First-principles data

1. CaZnO2 in P-6m2: DFT-PBE lowest Γ-point phonon frequency excluding acoustic modes (imaginary reported as negative) -142.1 1/cm
2. InTlTe in Pnma, using the AgTlTe cell parameters: PET-MAD-S 1.6 (machine-learned potential) (remark: without LO-TO splitting) highest phonon wavenumber at q = 0 (without LO–TO splitting) 162 1/cm
3. Ba3AlPO7 in P6_3mc: DFT-PBEsol directional harmonic mean hole mass ⟨1/m_h*⟩⁻¹ 1.351 m_0
4. CoAg2Cu in P-6m2: PET-OMat-S (machine-learned potential) E_f 0.3 eV/atom
5. ScNbO4 in P-4m2: GW (G₀W₀@PBE) calculated minimum direct band gap 3.293 eV [experimental value: ScNbO4 (monoclinic wolframite-type, P2/c): band gap = 4.8 eV (powder, UV-vis diffuse reflectance)]
6. CuAu-ordered Ga0.5Al0.5N in P-4m2: DFT-PBE atomic volume 11 Å³ per atom
7. TiCoAl2 in Fm-3m, using the FeCoAl2 cell parameters: DFT-PBEsol mean density of states in a window of roughly ±0.2 eV centred on E_F 0.995 states/eV per atom, mean carrier speed at the Fermi energy 1.726 10⁵ m/s, spin polarisation near the Fermi level 82.80 %, largest local spin magnetic moment μ_spin 0.667 μ_B
8. Mg2TiGeO6 in R3, +1.5% biaxial strain parallel to (0001), zero out-of-plane strain: DFT-PBEsol strain energy E_s 6.014 meV atom⁻¹, mean in-plane stress σ_∥ (positive = tensile) 6.720 GPa
9. murashkoite (FeP), ε_biax = +2% in the (010) plane: DFT-PBEsol atomic volume 11 Å³ per atom [experimental value: unstrained FeP (Pnma): volume = 11.80 Å³/atom (diffraction)]
10. SrHfO3 in Imma: WC (remark: doubtful) directional harmonic mean hole mass ⟨1/m_h*⟩⁻¹ 2.232 m_0
11. monteponite (CdO): PBE+D3 G_VRH 44.10 GPa, E_Hill 118.4 GPa, elastic stiffness coefficient c11 184.3 GPa, elastic stiffness coefficient c12 95.35 GPa, elastic stiffness coefficient c44 43.84 GPa, Poisson's ratio from the Hill-averaged bulk and shear moduli 0.342
12. TiAgCoAl in P4mm: MACE-MPA-0 (machine-learned potential) G_VRH 53.28 GPa, E_Hill 139.8 GPa, elastic stiffness coefficient c11 173.9 GPa, elastic stiffness coefficient c12 87.55 GPa, elastic stiffness coefficient c13 102.4 GPa, elastic stiffness coefficient c33 181.8 GPa